Compound & Symmetry & Case & Theory & Remark & Result & lab value \\
\hline
PZT 50/50 (Pb2ZrTiO6) & P4mm & under biaxial strain of -3.6% in the (100) plane, other dimensions fixed & GGA-PBE & - & nearest-neighbor distance averaged over all atoms 2.056 Å; minimum first-shell coordination distance d_min of Pb 2.489 Å; longest Pb bond length in the first coordination shell 2.550 Å & - \\
NbTi3O8 & P2/m & ε_biax = +0.5% in the (010) plane & GGA-PBEsol & - & atomic volume 11 Å³ per atom & - \\
wurtzite GaP & P63mc & +4.5% biaxial strain in the (11-20) plane, other dimensions held & r2SCAN meta-GGA & - & calculated band gap 1.4 eV & GaP (P63mc): band gap = 2.19 eV (nanostructure, film, 10 K, photoluminescence excitation) \\
I-AuBr & I41/amd & -1% biaxial strain in the (110) plane & DFT-LDA & doubtful: it relaxed to a cell whose proportions differ from the given one's by over 8% & E(ε) − E(0) 0.421 meV atom⁻¹; average in-plane normal stress (+ tensile, − compressive) -0.263 GPa & - \\
Ti4Fe2In5 & P2/m & - & GGA-PBE & - & calculated E_g sampled on the k-grid (possibly larger than the full-zone gap, set to 0 when less than 0.1 eV) 0.00 eV & - \\
HfTi3AlN3 & P-6m2 & - & r2SCAN meta-GGA & - & N(E) within ~0.4 eV of E_F 0.279 states/eV per atom & - \\
Sc2InAl2N5 & I4/mmm & - & MACE-MPA-0+D3(BJ) (machine-learned potential) & - & lowest Γ-point phonon frequency excluding acoustic modes (imaginary reported as negative) -100.0 1/cm & - \\
Mg3ZnO4 & Pm-3m & +1.6% biaxial strain in the (001) plane, other dimensions held & GGA-PBE & without LO-TO splitting & highest-frequency Γ mode without LO–TO splitting 499 1/cm & - \\
SrCaAl2O6 & P4/mmm & +1.5% uniaxial strain parallel to [001] & MACE-MPA-0 (machine-learned potential) & - & E(ε) − E(0) 1.214 meV atom⁻¹; tension-positive uniaxial stress 2.247 GPa & - \\
Pt6Ge2Si & P-62m & +2% uniaxial strain along [1-100] & GGA-PBE & - & atomic volume 16 Å³ per atom & - \\
ordered AlP0.5As0.5 & P3m1 & ε_biax = +3% in the (0001) plane & MACE-MPA-0 (machine-learned potential) & - & lowest Γ-point phonon frequency excluding acoustic modes (imaginary reported as negative) 99.39 1/cm & - \\
Sr2Mn2O5 & Pbam & - & GGA-PBEsol & not the ground state & atomic volume 12 Å³ per atom & volume = 12.58 Å³/atom (diffraction) \\
AlB3N4 & Imm2 & - & LAK & - & calculated band gap 3.5 eV & - \\
Ti2N2O & Cmc21 & - & GGA-PBEsol & - & E_f -1.9 eV/atom & - \\
MgSn5O6 & P4mm & ε_biax = +2.4% in the (001) plane & PBE+D3(BJ) & - & unit-cell edge length a 3.956 Å; c lattice constant 13.57 Å; mass per unit volume 5.580 g/cc; nearest-neighbor distance averaged over all atoms 2.204 Å; minimum first-shell coordination distance d_min of Sn 2.253 Å; longest Sn bond length in the first coordination shell 2.286 Å & - \\
rock-salt ZrC & Fm-3m & - & revPBE & - & N(E) within ~0.2 eV of E_F 0.151 states/eV per atom; mean Fermi velocity ⟨v_F⟩ 5.648 10⁵ m/s & - \\
ordered PbGe0.5Sn0.5 & P3m1 & - & DFT-LDA & - & calculated band gap 0.0 eV & - \\
AlBSb2 & R3m & pressure: 3 GPa & GGA-PBE & - & atomic volume 24 Å³ per atom & - \\
cubic lanthanum aluminate & Pm-3m & cell parameters taken from YAlO3 & GGA-PBE & without LO-TO splitting & highest-frequency Γ mode without LO–TO splitting 748 1/cm & - \\
gallium(II) sulfide (GaS) & - & sheet & GGA-PBEsol & - & EA 3.8 eV & - \\
YScN2 & P4/mmm & ε = -4.5% along [100], all other strain components zero & GGA-PBE & - & lowest Γ-point phonon frequency excluding acoustic modes (imaginary reported as negative) -180.5 1/cm & - \\
MgMn4O8 & F-43m & - & GGA-PBE & - & E_f -1.8 eV/atom & - \\
hafnium ditelluride (HfTe2) & - & sheet, cell parameters taken from VTe2 & HSEsol & - & calculated band gap 0.0 eV & - \\
Na2PtZn & P4/mmm & - & SevenNet-l3i5 (machine-learned potential) & without LO-TO splitting & highest-frequency Γ mode without LO–TO splitting 313 1/cm & - \\